| formula | space group | case | theory | remark | result | experiment |
|---|---|---|---|---|---|---|
| intermetallic Hf2CuAl | No. 123 | - | PBEsol | - | resistivity ρ at 300 K 31.7 μΩ·cm | - |
| magnesium cyanamide | No. 166 | - | PBEsol | - | volume per atom 10.8 Å^3/atom | - |
| marcasite-type OsP2 | Pnnm | - | PBEsol | - | volume per atom 14.6 Å^3/atom | volume 14.64 Å³/atom (diffraction) |
| Ag2InGa | P4/mmm | - | PBEsol | doubtful | avg. Fermi velocity v_F 11.12 10⁵ m/s | - |
| gallium indium nitride (Ga3InN) | No. 221 | - | r2SCAN | - | volume per atom 16.9 Å^3/atom | - |
| calcium beryllium arsenide (CaBe2As2) | No. 164 | - | PBEsol | - | volume per atom 17.3 Å^3/atom | - |
| Al2SbAs | P-4m2 | - | PBEsol | - | volume per atom 26.0 Å^3/atom | - |
| rock-salt rubidium fluoride | - | at 2 GPa | HSE06@PBE | - | computed lowest direct bandgap 8.280 eV | RbF (Fm-3m) at ambient pressure: optical gap 9.5 eV (lowest absorption peak) |
| YPS4 | I-4 | - | RPBE | - | harmonic average of the effective mass of holes over crystal directions 0.600 m₀ | - |
| chalcopyrite zinc silicon arsenide | No. 122 | - | PBEsol | - | volume per atom 21.4 Å^3/atom | - |
| delafossite copper aluminum oxide | No. 166 | -3% biaxial strain in the (0001) plane | PBEsol | - | lowest optical phonon frequency at Γ (imaginary shown as negative) 146.4 cm^-1; average lattice thermal conductivity at 300 K 87.76 W m-1 K-1; lattice thermal conductivity κ_⊥ (normal to c) at 300 K 86.56 W m-1 K-1; lattice thermal conductivity (κ_xx + κ_yy + κ_zz)/3 at 300 K with one isotope per element 89.32 W m-1 K-1 | unstrained CuAlO2 (delafossite, R-3m): thermal conductivity 3.5 W/(m K) (298 K, bulk material) |
| AgInSe2 | R-3m | - | PBEsol | - | calculated density 7.292 g/cm³; average nearest-neighbor distance 2.786 Å; a 3.941 Å; lattice parameter c 19.33 Å; average Ag-site bond length (6 nearest neighbors) 2.783 Å | a = 3.947, c = 19.884 Å (α-NaFeO2 type, 300 K, high-pressure phase, metastable at 1 bar); AgInSe2 (chalcopyrite, I-42d): density 5.81 g/cm³ (X-ray) |